Simulation summary

compound  symmetry  system  method  remark  result  experimental value
Pt2Mo-type VNi2  Immm  (001) surface, 15.0 Å film  GGA-PBEsol  -  work function 5.00 eV  -
AuGaAl  -  (110) film, about 11 Å thick, with Sn for the outermost Al  GGA-PBEsol  -  density of states within about 0.2 eV of the Fermi level 0.358 states/eV per atom  -
AlBSb2  P-4m2  Ge substituting for B, 1 in 8  LDA  doubtful: it includes the strain energy of another functional's geometry  substitution energy -0.64 eV  -
VTl2CS  P-6m2, #187  -  r²SCAN  -  density of states within about 0.2 eV of the Fermi level 0.167 states/eV per atom; spin polarisation near the Fermi level 43.08 %; largest spin moment on one atom 1.046 μB  -
theta-aluminum oxide (100)  -  17.2 Å thin film  PBE+D3  -  ionization energy 6.81 eV  -
Au2O3  Fdd2  (010) surface, 9.6 Å film  HSE06@PBE  -  computed band gap 1.24 eV  -
CuNaO  I4/mmm, #139  neutral Cu vacancy defect (VCu), supercell size: 36 atoms  GGA-PBEsol  -  net spin moment of the cell 0.977 μB; largest spin moment on one atom 0.160 μB  -
CuGaAsCl  Cc  (010) surface, 11.8 Å film  PBE+D4  -  electron affinity 3.78 eV  -
ordered NaCl0.6Br0.4 (100)  C2/m, #12  9.1 Å thin film  r²SCAN  -  electron affinity 1.50 eV  -
CdHgSe2  P3m1  Al substituting for Cd, 1 in 9  PET-MAD-S 1.6 (machine-learned potential)  -  substitution energy -0.67 eV  -
α-quartz germania (0001)  P3121, #152  7.6 Å thin film  GGA-PBEsol  -  ionization energy 8.24 eV  -
cubic silver(I) oxide (111)  Pn-3m, #224  8.1 Å thin film  GGA-PBEsol  -  surface energy 0.60 J/m2  -
AlGa2PSb2  P3m1, #156  neutral Al vacancy defect (VAl), supercell size: 24 atoms  PBEsol+D3  -  density of states within about 0.4 eV of the Fermi level 0.307 states/eV per atom  -
ordered BaTe0.5S0.5  P4/mmm, #123  -  LDA  -  mean electron effective mass 0.34 m_e  -
FePt2Ni3  P4/mmm  -  PET-OMat-S (machine-learned potential)  -  shear modulus (Hill average) 74.81 GPa; Young's modulus (Hill average) 199.9 GPa; elastic constant C11 323.6 GPa; elastic constant C12 124.8 GPa; elastic constant C13 174.2 GPa; elastic constant C33 238.7 GPa  -
HgCd2SeTe2  P3m1, #156  -  Stillinger-Weber (force field)  -  bulk modulus 45 GPa  -
FeNiB2  I-4m2  (100) surface, 5.9 Å film  GGA-PBE  -  density of states within about 0.2 eV of the Fermi level 0.571 states/eV per atom; spin polarisation near the Fermi level -27.00 %; largest spin moment on one atom 1.703 μB  -
bismuth pentafluoride (BiF5)  I4/m, #87  -  PBE+D3  -  volume 15.7 Å³/atom  volume = 15.26 Å³/atom (diffraction)
C14 Mg2Sr  P63/mmc, #194  substitutional Hf on the Sr site (HfSr), on 1 of 12 sublattice sites  GGA-PBEsol  -  density of states within about 0.4 eV of the Fermi level 0.789 states/eV per atom  -
zinc-blende silicon carbide (110)  -  9.2 Å slab, dangling bonds saturated with H  HSE06@PBE  -  computed smallest direct gap 2.973 eV  bulk SiC (cubic, F-43m): smallest direct gap = 6.0 eV (300 K)
Al2BN3  Amm2, #38  -  LDA  doubtful: it includes the strain energy of another functional's geometry  energy of mixing from BN and AlN in the P-6m2 structure 115.2 meV/atom  -
ordered GeSe1.5S0.5  P1, #1  -  GGA-PBEsol  -  volume 28.0 Å³/atom  -
Ru2GeSi  P21  -  PET-OMAD-S (machine-learned potential)  without LO-TO splitting  highest zone-center phonon frequency 417 cm-1  -
Hf4CN2  Cmme  neutral Hf vacancy (next to 4 N), 28-atom cell, from the pure elements  r²SCAN  doubtful: it includes the strain energy of another functional's geometry  formation energy 2.31 eV  -
MoWSi4  Cmmm  (100) surface, 4.5 Å film  LDA  -  density of states within about 0.2 eV of the Fermi level 0.753 states/eV per atom  -
rutile TiO2  P42/mnm  (100) surface, 4.6 Å film  GGA-PBEsol  -  electron affinity 4.74 eV  TiO2 (rutile, P42/mnm): electron affinity = 3.9 eV (approximate)
SnPb2SSe2 (11-20)  P3m1, #156  8.6 Å thin film  LDA  -  computed smallest direct gap 1.083 eV  -
gamma-brass (Zn8Cu5)  -  neutral Zn vacancy defect (VZn) (12-fold site), zinc-rich, 26 atoms/cell  GGA-PBE  doubtful  formation energy 0.63 eV  -
SnSi2GeO8  P-1  -  MACE-MPA-0 (machine-learned potential)  -  volume 9.5 Å³/atom  -
CuNi (001)  P4/nmm, #129  21.1 Å thin film  GGA-PBEsol  -  net magnetic moment 0.19 μB/atom  -
protactinium dicarbide (PaC2)  I4/mmm, #139  (001) surface plane, 12.2 Å thin film  r2SCAN+SOC  -  work function 4.46 eV  -
PbSrCl4 (11-20)  R-3m, #166  7.5 Å thin film  GGA-PBE  -  electron affinity 2.78 eV  -